Simulation summary

According to LDA, FeCo₂PdN (space group P4/mmm, tetragonal) (+3.38% shear strain between [110] and [001]) has a net magnetization of 1.16 Bohr magnetons per atom.
According to rSCAN, A15 Nb3Pt (space group Pm-3n) has a DOS near EF (about ±0.2 eV) of 1.267 states/eV per atom.
According to r2SCAN, MgZn₅SSe₅ (space group Cm, monoclinic) has an effective mass of electrons of 0.14 m_0.
According to PBE0, CuCdGaS₃ (space group Cm, monoclinic) (-3% biaxial strain in the (001) plane) has a calculated minimum direct band gap of 2.170 eV.
At the DSH level, rhombohedral Al₄C₃ (space group R3̄m, rhombohedral) (-0.5% uniaxial strain along [1-100]) shows a calculated minimum direct band gap of 3.065 eV.
According to BEEF-vdW, ordered In₀.₅Al₀.₅Cl₃ (space group C2, monoclinic) (remark: without LO-TO splitting) has a top zone-centre optical mode of 347 cm⁻¹.
According to HSE06, Lu5C (space group R-3m) has a calculated band-gap energy of 0.00 eV.
At the PBEsol level, LiTlBr₂ (space group Cmcm, orthorhombic) (remark: without LO-TO splitting) shows a top zone-centre optical mode of 343 cm⁻¹.
At the r2SCAN+D4 level, ordered Mg₀.₂Zn₀.₈Te (space group I4̄m2, tetragonal) shows an effective mass of electrons of 0.13 m_0.
According to PBEsol, CaMo₂O₄ (space group I4₁/amd, tetragonal) (+2.4% uniaxial strain along [100]) has a maximum site-projected spin moment of 1.132 Bohr magnetons, an E_strain of 6.532 meV per atom and a σ_uniaxial (tensile > 0) of 7.642 GPa.
At the r2SCAN+rVV10 level, VIr (space group I41/amd) (on the lattice of TaIr) shows a DOS near EF (about ±0.2 eV) of 0.989 states/eV per atom and an average Fermi velocity of 2.801 10⁵ m/s.
At the HSE06 level, MgGeN2 (space group R3m) (-0.5% uniaxial strain along [0001]) shows a calculated minimum direct band gap of 1.522 eV, an E_strain of 0.318 meV per atom and a σ_uniaxial (tensile > 0) of -1.541 GPa. As measured, MgGeN2 (Pna21) has a band gap of 4.28 eV (film, optical transmittance).